DFT results

PBE+SOC gives ordered TiSi0.5Ge0.5 [Pmmm, no. 47] (+3% biaxial strain in the (001) plane) a density of states within about 0.2 eV of the Fermi level of 0.582 states/eV per atom.
PBE+D3(BJ) gives WMo2ReS8 [Pmm2] (+3% uniaxial strain along [100]) a density of states within about 0.4 eV of the Fermi level of 0.261 states/eV per atom.
mBJ gives LiAlS2 (lithium aluminum disulfide) [P3m1, no. 156] an electron effective mass of 0.34 electron masses.
DFT-PBEsol gives α-Ga2O3 [R-3c] an energy relative to the C2/m structure of 8.69 meV/atom.
PET-OMat-S (machine-learned potential) predicts that SnGe3Te4 [Cm] (-1% biaxial strain in the (001) plane) has a volume of 29.4 Å³ per atom.
MS2 predicts that Sn2ScTaO6 [P4/mmm, no. 123] (on the lattice of Sn2AlTaO6) has a calculated smallest direct gap of 1.290 eV.
DFT-PBEsol gives cubic perovskite BaMoO3 (-2% biaxial strain in the (110) plane) (remark: doubtful: the k-mesh, or the interpolation on it, may be too coarse) a density of states within about 0.2 eV of the Fermi level of 0.362 states/eV per atom.
rigid-ion Morse (force field) predicts that ordered Ge0.75Si0.25O2 [Cmmm, no. 65] (+1.5% biaxial strain in the (001) plane) has an energy relative to the unstrained cell of 5.850 meV/atom and a mean in-plane stress, positive in tension of 6.574 GPa.
PBE+U predicts that BaInCrF7 [C2/c, no. 15] has a magnetic moment of 0.00 μB per atom.
PET-OMAD-S (machine-learned potential) gives AlInN2 [R3m] a volume of 12.9 Å³ per atom.
PBE+D3(BJ) predicts that WS3 (tungsten(VI) sulfide) [P-42_1m, no. 113] (at 2 GPa) has a volume of 26.2 Å³ per atom.
PET-OMat-S+D3(BJ) (machine-learned potential) gives SrMgSe2 [R-3m] an elastic constant C44 of 37.05 GPa, a Poisson's ratio (Hill average) of 0.262, a longitudinal speed of sound in a polycrystal of 4.578 km/s, a transverse speed of sound in a polycrystal of 2.599 km/s and an elastic Debye temperature of 295.4 K.
DFT-PBEsol predicts that ordered Ga0.2Al0.8As [R3m, no. 160] (+1.2% uniaxial strain along [0001]) has a lattice constant a of 4.006 Å, a lattice constant c of 49.74 Å, a density of 3.980 g/cm³, a mean distance to the nearest neighbour of 2.461 Å, a shortest distance from As to its first shell of neighbours of 2.459 Å and a longest distance from As to its first shell of neighbours of 2.478 Å.
DFT-PBE predicts that LaMnSi2 [Cmcm] (+1% biaxial strain in the (010) plane) has a magnetic moment of 0.47 μB per atom. In experiments on unstrained LaMnSi2 (Cmcm), the saturation moment per atom is 0.45 μB (powder, 4.2 K, magnetisation extrapolated to infinite field).
rev-vdW-DF2 gives PbSi4C3Ge2 [R3m, no. 160] a density of states within about 0.2 eV of the Fermi level of 0.182 states/eV per atom.
DFT-PBE predicts that ordered MgSn0.5Ge0.5O3 [R3, no. 146] has a hole mass (harmonic mean over directions) of 1.911 m_e.
RPBE predicts that FeCrSi2 [P2_1, no. 4] has a calculated band gap of 0.00 eV.
DFT (LDA) predicts that ordered Cd0.5Zn0.5S [R3m, no. 160] has a calculated smallest direct gap of 1.117 eV.
WC gives C15 ZrZn2 [Fd-3m] a density of states within about 0.2 eV of the Fermi level of 1.286 states/eV per atom.
GFN1-xTB (tight binding) gives Co2NiSi6 [C2/m, no. 12] (C2/m order) an energy relative to the Immm order of 1.207 meV/atom.
DFT-HSE06 predicts that a sheet of ZnWO4 has an ionization energy of 8.80 eV.
DFT-PBE predicts that ScRe6Ge6 [P6/mmm, no. 191] (on the lattice of ScMn6Ge6) has a mean distance to the nearest neighbour of 2.519 Å and a mean distance from the Re site to its 10 nearest neighbours of 2.565 Å.
DFT-PBEsol gives CaAl2HfO6 [Imm2, no. 44] a volume of 9.9 Å³ per atom.
DFT-HSE06 gives CsVAs2Te7 [C2, no. 5] a largest spin moment on one atom of 1.943 μB.